DFT results

crystal	space group	system	theory	result	experiment
tetragonal TiMoCN	#99	fixed TiNbCN cell	DFT (LDA)	density of states within about 0.2 eV of the Fermi energy 0.601 states/eV per atom	-
tetragonal RuCoNiAl3	#99	-2% (001) biaxial strain	DFT-r2SCAN	cell length a 2.870 angstrom; c lattice constant 8.643 angstrom; density 6.990 g cm⁻³; mean nearest-neighbour distance 2.475 angstrom; smallest first-neighbour distance of aluminum 2.441 angstrom; longest center-to-vertex distance in the Al coordination polyhedron 2.981 angstrom	-
tetragonal ordered In0.2Al0.8P	#119	-	MACE-MPA-0 (machine-learned potential)	ΔE_f -0.54 eV per atom	-
ZrTiSi2	P21/m	-	DFT-HSE06	theoretical band gap E_g 0.00 eV	-
wurtzite InP	#186	+1.5% uniaxial strain parallel to [1-100]	r²SCAN0	theoretical band gap E_g 2.37 eV	InP (P63mc): band gap 1.42 eV (nanostructure, 300 K, photoluminescence)
Co2NiSn4	R-3m	on the lattice of Co2AgSn4	r²SCAN+rVV10	density of states within about 0.2 eV of the Fermi energy 0.659 states/eV per atom	-
monoclinic Na4AuHCl2	#10	-	r²SCAN+D3(BJ)-ATM	static ε_r 11.6	-
monoclinic BaNb2O6	#12	-	DFT-HSE06	theoretical direct band gap 5.214 eV	BaNb2O6 (C2221): band gap 3.84 eV (powder, diffuse reflectance)